Formula; Symmetry; Theory; Result; lab value
LiNb2O5; Cc; HSE06; calculated energy band gap 0.81 eV; -
A15 Mo3Si; -; r²SCAN; cell volume per atom 14.6 Å^3/atom; volume 14.58 Å³/atom (diffraction)
orthorhombic Sm3Co2Ge3; Cmcm, No. 63; r²SCAN; formation energy per atom -0.69 eV/atom; -
orthorhombic Al5As3Se3(1 2 1) surface; Pmm2, No. 25; r²SCAN+rVV10; surface energy per unit area 0.92 J/m²; -
Mg4ZnS5; R3m; HSE06; cell volume per atom 22.2 Å^3/atom; -
tetragonal Fe3Ir2; I4/mmm, No. 139; r²SCAN; "shear modulus μ 92 GPa; Young's modulus 243 GPa"; -
Cu3Au-type MnPd3; -; PBEsol+DMFT at 600 K with a fixed double counting, paramagnetic; "charge gap of the paramagnetic DMFT solution 0.0 eV; largest DMFT instantaneous local moment m_inst along the spin quantisation axis 4.21 μ_B; max. long-lived local moment m_z (DMFT, PM phase) 4.13 μ_B"; -
monoclinic Te3Se; C2/m, No. 12; r²SCAN+rVV10; incompressibility 51 GPa; -